Formula  Space group  Case  Method  Remark  Result  measured
ErRu3C  Pm-3m  -  linear response in r2SCAN  -  λe-ph 0.20  -
Hf2TiSb  I4/mcm  -  r2SCAN  the magnetic order is undecided  net magnetic moment μ 0.07 μB per atom  -
AlCoIr2  Fm-3m  -  r2SCAN  -  ρ_calc 14.81 g/cc; cohesive energy (E_coh) 6.08 eV atom⁻¹; N(EF) 1.215 per eV per atom  -
Cs2I6Th  Fm-3m  temperature: 300  self-consistent phonons (a learned potential corrected by PBEsol, on DFT's structure as the potential relaxed it when warm)  -  lowest static phonon frequency in the superlattice at 300 K (SCPH, PBEsol-corrected potential) -8 1/cm; static-limit frequency of the softest cell-doubling zone-boundary mode at 300 K from SCPH with a PBEsol-corrected interatomic potential -8 1/cm; lowest static ω_opt(Γ) (SCPH, 300 K, PBEsol-corrected potential) -8 1/cm; SCPH anharmonicity score at 300 K for the structure relaxed by a PBEsol-corrected machine-learned interatomic potential 0.39  -
H2NaPd3  Cmmm  -  anisotropic Eliashberg theory in PBEsol  -  superconducting critical temperature Tc (anisotropic Migdal–Eliashberg) 5.2 K  -
wurtzite indium phosphide  -  -  HSE06  -  calculated bandgap 1.48 eV  InP (P63mc): band gap 1.42 eV (nanostructure, 300 K, photoluminescence)
Ba2N3V  Cmce  -  r2SCAN+rVV10  -  frequency of the lowest Γ-point optical mode 54 1/cm; highest optical phonon frequency for q → 0 including the nonanalytic term 919 1/cm; average frequency of the IR-active modes 123 1/cm  -
mercuric chromate  I4_1/amd  -  r2SCAN+rVV10  -  V/N 13.3 Å3/atom  -
Bi2LaO6Sb  Cmc2_1  -  PBEsol  -  ρ_calc 8.52 g/cc  -
K2P2Pd  Cmcm  -  r2SCAN  -  electronic contribution to the dielectric constant 6.85  -
AuBeF3  I2_12_12_1  -  r2SCAN  -  ΔHf -2.32 eV atom⁻¹  -
L21 GaNi2Sc  -  -  PBEsol  -  intrinsic (phonon-limited) resistivity along the easy transport direction at 300 K 18.86 μΩ·cm; maximum-to-minimum directional resistivity ratio 1.00; phonon-limited electrical resistivity at 77 K from the Ziman formula 3.56 μΩ·cm; phonon-limited TCR at 300 K 0.35 % per K; Drude relaxation time at 300 K 9.1 fs; DFT-PBEsol intraband plasma frequency 5.35 eV  -
F6Pb2RbTl  Amm2  -  r2SCAN  -  calculated bandgap 3.53 eV  -
rubidium germanium iodide  R3c  -  r2SCAN  -  V/N 44.4 Å3/atom  RbGeI3 (Pm-3m): volume 43.07 Å³/atom (diffraction)
LiP4Zr3  Pm-3m  -  anisotropic Eliashberg theory in PBEsol  -  superconducting critical temperature Tc (anisotropic Migdal–Eliashberg) 1.1 K  -
delafossite CoPdO2  R-3m  -  PBEsol  -  maximum-to-minimum directional resistivity ratio 233.21; intrinsic (phonon-limited) resistivity along the easy transport direction at 300 K 3.01 μΩ·cm; Drude relaxation time at 300 K 83.7 fs; DFT-PBEsol intraband plasma frequency 3.60 eV; phonon-limited electrical resistivity at 77 K from the Ziman formula 0.60 μΩ·cm; phonon-limited TCR at 300 K 0.38 % per K  plasma energy 4.09 eV (single crystal, in the basal plane, Drude fit to the optical conductivity)